{"compound": "trigonal W4S7Se", "space_group": "#156", "system": "shear strain of +5.4% between the [1-100] and [0001] directions", "method": "revTPSS", "remark": "doubtful: the k-points may have missed a band edge, or a crossing of bands", "calculated band gap Eg [eV]": 0.7}
{"compound": "orthorhombic hydrogen", "space_group": "#65", "system": "shear strain of +0.75% between the [010] and [100] directions", "method": "HSE06@PBE", "calculated band gap Eg [eV]": 9.8, "expt.": "unstrained H2 (solid, P63/mmc): optical gap = 11.1 eV (solid hydrogen, absorption edge, approximate)"}
{"compound": "tetragonal elemental iron", "space_group": "#139", "system": "-1% equibiaxial strain in (100)", "method": "PBEsol", "calculated band gap Eg [eV]": 0.0, "expt.": "unstrained Fe (Im-3m): band gap = 0 eV (a metal, no gap)"}
{"compound": "cubic titanium orthosilicate", "space_group": "#216", "method": "HSE03", "calculated band gap Eg [eV]": 5.5}
{"compound": "Al4TeSeS2", "space_group": "Fmm2", "method": "LDA", "calculated band gap Eg [eV]": 0.0}
{"compound": "CsRbCd2F6", "space_group": "Fm-3m", "system": "+2% uniaxial strain along [111], other dimensions held", "method": "HSE06@PBE", "calculated band gap Eg [eV]": 5.1}
{"compound": "trigonal NaTi2O3", "space_group": "#164", "method": "PBE", "calculated band gap Eg [eV]": 0.0}
{"compound": "W5Ge3", "space_group": "P63/mcm", "system": "+2.25% biaxial strain in the (0001) plane", "method": "RPBE", "calculated band gap Eg [eV]": 0.0}
{"compound": "tetragonal PbGeC2", "space_group": "#115", "method": "r2SCAN", "calculated band gap Eg [eV]": 0.5}
{"compound": "cubic CrMn2Si", "space_group": "#225", "method": "PBEsol", "calculated band gap Eg [eV]": 0.0}
{"compound": "half-Heusler LiMgBi", "method": "HSE06@PBE", "calculated band gap Eg [eV]": 1.3, "expt.": "band gap = 0.4 eV (antifluorite type)"}
{"compound": "tetragonal Ga2PAs", "space_group": "#115", "system": "+0.5% equibiaxial strain in (100)", "method": "PBEsol", "calculated band gap Eg [eV]": 1.0, "expt.": "unstrained Ga2PAs (alloy, F-43m): band gap = 2.0 eV (300 K)"}